Within optB86b-vdW, cubic SnAuCu₂ (Fm3̄m, cubic) (constrained to the Cu₂NiSn lattice) is found to have a calculated VBM–CBM gap of 0.00 eV.
hexagonal MoNbN₂ (P6̄m2, hexagonal) (constrained to the HfMoN₂ lattice) was studied in DFT-PBEsol, where its calculated VBM–CBM gap equals 0.00 eV.
Within DFT (r2SCAN), hexagonal MnB₂ (P6/mmm, hexagonal) (ε_biax = -3.6% in the (112̄0) plane) (remark: not the ground state) is found to have a calculated VBM–CBM gap of 0.00 eV. Experiment gives unstrained MnB2 (P6/mmm) a band gap of 0 eV (a metal, no gap).
orthorhombic Te₃O₄ (Pmmm, orthorhombic) (under an applied pressure of 8 GPa) was studied in HSE03, where its calculated VBM–CBM gap equals 0.44 eV.
rhombohedral InLaSeTe (R3m, rhombohedral) was studied in HSE06@PBE, where its calculated VBM–CBM gap equals 0.94 eV.
Within DFT-PBE, SiGe (Imm2) is found to have a calculated VBM–CBM gap of 0.48 eV. In the lab, Si0.5Ge0.5 (alloy, amorphous) shows an optical gap of 1.43 eV (film, hydrogenated a-Si,Ge:H, about 50 at.% Ge, magnetron sputtered, Tauc plot).
Within DFT-PBEsol, TaPt3 (Pmmn) (-1% biaxial strain in the (001) plane) is found to have a calculated VBM–CBM gap of 0.00 eV.
Within MS2, tetragonal InTe (I4/mcm) is found to have a calculated VBM–CBM gap of 0.00 eV. When it is measured, the band gap is 0.22 eV (polycrystal, optical absorption).
Within HSE06@PBE, monoclinic Zn₂As₂O₇ (C2/m, monoclinic) is found to have a calculated VBM–CBM gap of 4.10 eV.
monoclinic Ge₂Bi₂Te₅ (Cm, monoclinic) (under biaxial strain of -2.4% in the (001) plane, other dimensions fixed) was studied in HSE06@PBE (remark: doubtful: the k-points may have missed a band edge, or a crossing of bands), where its calculated VBM–CBM gap equals 0.45 eV.
Within MS2, monoclinic VTaO₅ (P2/m, monoclinic) is found to have a calculated VBM–CBM gap of 1.24 eV.
monoclinic Fe₂Cs₄S₅ (Cm, monoclinic) was studied in DFT (r2SCAN) (remark: not the ground state), where its calculated VBM–CBM gap equals 0.16 eV.
Within PBE0, triclinic ZrSi₂GeO₈ (P1̄, triclinic) is found to have a calculated VBM–CBM gap of 5.20 eV.
Within HSE03, ScInBi2O6 (R3) (+4.5% shear strain between [0001] and [11-20]) is found to have a calculated VBM–CBM gap of 3.87 eV.
Within hybrid DFT (HSE06), CuPt-ordered InGaAs2 (R3m) is found to have a calculated VBM–CBM gap of 0.23 eV. In the lab, Ga0.5In0.5As (alloy, F-43m) shows a band gap of 0.72 eV (polycrystal, 300 K, direct, n = 5e16 to 2.5e18 cm-3, photoconductivity).
Mo3RuNi2Si3 (P3m1) (+1% biaxial strain in the (0001) plane) was studied in DFT-PBE, where its calculated VBM–CBM gap equals 0.00 eV.
Within DFT (r2SCAN), TaNbO5 (Cm) is found to have a calculated VBM–CBM gap of 2.65 eV.
Within PBE0@PBE, hexagonal AlGaIn₂O₆ (P6̄m2, hexagonal) (ε_biax = +0.5% in the (0001) plane) is found to have a calculated VBM–CBM gap of 3.83 eV.
A 2D sheet of InSbSTe₂ was studied in GLLB-SC, where its calculated VBM–CBM gap equals 0.58 eV.
Within optB88-vdW, monoclinic PtSnS₄ (P2/m, monoclinic) is found to have a calculated VBM–CBM gap of 0.68 eV.
orthorhombic ordered Hf₀.₅Zr₀.₅O₂ (Cmmm, orthorhombic) (ε_biax = -1% in the (001) plane) was studied in PBE0@PBE, where its calculated VBM–CBM gap equals 6.48 eV.
Within DFT-PBEsol, HfTi2VO8 (Pm) (+1.6% uniaxial strain along [100]) (remark: doubtful: the gap is so narrow that the bands may be crossed or inverted) is found to have a calculated VBM–CBM gap of 0.11 eV.
Cd3ZnSe4 (Pm) was studied in DFT (r2SCAN), where its calculated VBM–CBM gap equals 1.15 eV.
Within PBE+D3(BJ), Ga2TeSe (P-6m2) (+1.6% uniaxial strain along [1-100]) (remark: doubtful: the gap is so narrow that the bands may be crossed or inverted) is found to have a calculated VBM–CBM gap of 0.03 eV. In experiments on GaTe0.5Se0.5 (alloy, monoclinic, C2/m), the band gap is 1.8 eV (nanostructure, photoluminescence).
wurtzite AlSb (P63mc) was studied in GW (G0W0@LDA), where its calculated VBM–CBM gap equals 1.37 eV. In experiments on AlSb (zincblende, F-43m), the band gap is 1.6 eV (0 K).
beta′-ZnAg (Pm3̄m, cubic) (+2.25% shear, axes [001] and [110]) was studied in r2SCAN+D3(BJ), where its calculated VBM–CBM gap equals 0.00 eV. In the lab, unstrained ZnAg (phase not stated) shows a band gap of 0 eV (metallic, no gap).
CdMnSSe (Cm) (-1% biaxial strain in the (001) plane) was studied in optB88-vdW, where its calculated VBM–CBM gap equals 0.49 eV.
tetragonal NiPtK₄H₄ (P4/mmm, tetragonal) (uniaxially strained by -2% along [110]) was studied in B3LYP, where its calculated VBM–CBM gap equals 1.24 eV.
tetragonal NbNO (I4₁md, tetragonal) (under biaxial strain of +3% in the (001) plane, other dimensions fixed) was studied in HSE06@PBE, where its calculated VBM–CBM gap equals 2.39 eV. In the lab, NbNO (P21/c) shows an optical gap of 2.1 eV (at an unstated temperature, on a film).
Within hybrid DFT (HSE06), orthorhombic MgCaSi (Pnma, orthorhombic) (under biaxial strain of -2.25% in the (001) plane, other dimensions fixed) (remark: doubtful: the step to a band edge, which was taken from another method's bands, may not hold here) is found to have a calculated VBM–CBM gap of 0.20 eV. Experimentally, unstrained MgCaSi (Pnma) has a band gap of 0.26 eV (photoemission).
hexagonal TaTiSi₂ (P6̄m2, hexagonal) (+2.25% shear, axes [112̄0] and [0001]) was studied in DFT (r2SCAN), where its calculated VBM–CBM gap equals 0.00 eV.
CdFeOS (R3m) (-1% uniaxial strain along [0001]) was studied in DFT-PBEsol, where its calculated VBM–CBM gap equals 0.00 eV.